BEEF-vdW gives scheelite-type HfGeO₄ a bulk modulus of 208 GPa. As measured, it has a bulk modulus of 242 GPa (high-pressure angle-dispersive powder X-ray diffraction).
BEEF-vdW, under hydrostatic pressure predicts that xenotime TbPO₄ has a bulk modulus of 125 GPa.
revPBE, Reuss's bound, as under hydrostatic pressure predicts that monazite EuPO₄ has a bulk modulus of 76 GPa. When EuPO4 (P21/c) is measured, the bulk modulus is 127 GPa (polycrystal).
optB88-vdW gives alpha-CuInSe₂ a bulk modulus of 55 GPa. When it is measured, the bulk modulus is 62 GPa (chalcopyrite).
BLYP predicts that YAG (Y₃Al₅O₁₂) (space group Ia-3d) has a bulk modulus of 161 GPa. Experiment gives it a bulk modulus of 186 GPa (garnet).
GGA-PBE gives barringerite (Fe₂P) a bulk modulus of 219 GPa. Experiment gives it a bulk modulus of 165 GPa (powder).
MS2 predicts that ReB4 (space group P63/mmc) has a bulk modulus of 330 GPa.
HSE06+D3 gives Ca₄GdO(BO₃)₃ (space group Cm) a bulk modulus of 112 GPa.
AFQMC, under hydrostatic pressure gives CaO (on the r2SCAN structure) (remark: in a supercell of 8 atoms, carried to the infinite crystal by the RPA) a bulk modulus of 114 GPa. In experiments on it, the bulk modulus is 114 GPa (rocksalt, adiabatic).
rVV10 predicts that smithsonite (ZnCO₃) has a bulk modulus of 124 GPa. Experimentally, it has a bulk modulus of 124 GPa.
revPBE gives Pb₅Ge₃O₁₁ (space group P3) a bulk modulus of 24 GPa. Experimentally, it has a bulk modulus of 39.51 GPa (trigonal, single crystal, 298 K, Hill average of single-crystal constants, adiabatic, ultrasonic pulse).
PBE0 gives cubic KMnF₃ a bulk modulus of 66 GPa. Measurements on it find a bulk modulus of 64 GPa (cubic perovskite, 298 K, Murnaghan equation of state fit, X-ray diffraction under pressure).
DFT-LDA gives AuGa2 (space group Fm-3m) a bulk modulus of 98 GPa.
r2SCAN+D4 predicts that cubic RbBH₄ (space group F-43m) has a bulk modulus of 15 GPa. In the lab, RbBH4 (Fm-3m) shows a bulk modulus of 14.5 GPa.
AM05 gives rutile MnF₂ a bulk modulus of 88 GPa. Measurements on it find a bulk modulus of 85 GPa (rutile, 298 K, pressure derivative fixed at 4.2, high-pressure X-ray diffraction).
BEEF-vdW predicts that α-GaAsO₄ has a bulk modulus of 38 GPa.
vdW-DF-cx predicts that PbBrF (space group P4/nmm) has a bulk modulus of 48 GPa.
r²SCAN gives LiCaAlF₆ (space group P-31c) a bulk modulus of 75 GPa.
HSEsol gives BeAl₂O₄ (space group Pnma) a bulk modulus of 245 GPa. Experimentally, BeAl2O4 (Pnma) has a bulk modulus of 242 GPa.
BLYP, Reuss's bound, as under hydrostatic pressure gives kieserite-type FeSO₄·H₂O a bulk modulus of 38 GPa. Experiment gives it a bulk modulus of 45 GPa (high-pressure diffraction).
r2SCAN+rVV10 gives eulytine (Bi₄Si₃O₁₂) a bulk modulus of 73 GPa.
AFQMC, under hydrostatic pressure predicts that CdTe (on the r2SCAN+rVV10 structure) (remark: in a supercell of 8 atoms, carried to the infinite crystal by the RPA) has a bulk modulus of 42 GPa. As measured, it has a bulk modulus of 42.4 GPa (cubic, 298 K).
HSE06, Reuss's bound, as under hydrostatic pressure predicts that CuSe₃Br (space group Pmna) has a bulk modulus of 14 GPa.
r2SCAN0 predicts that Nb2CAs MAX phase (space group P63/mmc) has a bulk modulus of 236 GPa. As measured, it has a bulk modulus of 224 GPa (MAX phase).